DFT results

trigonal Mo2S3Te in P3m1, P3m1-ordered, unlike-pair fraction 14% by LDA → average volume per atom 19 Å^3/atom
Pb2SnTiO6 in P4/mmm by LAK → average volume per atom 13 Å^3/atom
WC-type niobium nitride by revPBE → average volume per atom 11 Å^3/atom; vs experiment: volume = 10.44 Å³/atom (diffraction)
tetragonal Ag2ZnO4 in I4_1/a by PBEsol → average volume per atom 11 Å^3/atom
antiperovskite Co3SnC by SevenNet-l3i5 (machine-learned potential) → average volume per atom 11 Å^3/atom
monoclinic Mg4ZrSiO8 in C2/m by rigid-ion Morse (force field) → average volume per atom 11 Å^3/atom
cubic CaMgAgN in F-43m by PET-OMat-S (machine-learned potential) → average volume per atom 18 Å^3/atom
rhombohedral In4GaN3As2 in R3m by PBE → average volume per atom 20 Å^3/atom
rhombohedral NaScF4 (sodium scandium tetrafluoride) in R-3m by SevenNet-0 (machine-learned potential) → average volume per atom 13 Å^3/atom; vs experiment: NaScF4 (P31): volume = 12.50 Å³/atom (293 K, diffraction)
rhombohedral YInN2 in R-3m by PET-OMAD-S (machine-learned potential) → average volume per atom 13 Å^3/atom
orthorhombic ScAlB4 in Pmmm by PBE → average volume per atom 9 Å^3/atom
tetragonal TiTaRu2 in P4/mmm, under biaxial strain of -2% in the (110) plane by PET-MAD-S 1.6 (machine-learned potential) → average volume per atom 15 Å^3/atom
cubic HfZr3Se8 in P-43m by LDA → average volume per atom 23 Å^3/atom
trigonal ScYAlN3 in P3m1 by LDA → average volume per atom 11 Å^3/atom
rhombohedral BaHfCCl in R3m by PBEsol → average volume per atom 20 Å^3/atom
trigonal In2GaAs3 in P3m1 by GFN1-xTB (tight binding) → average volume per atom 26 Å^3/atom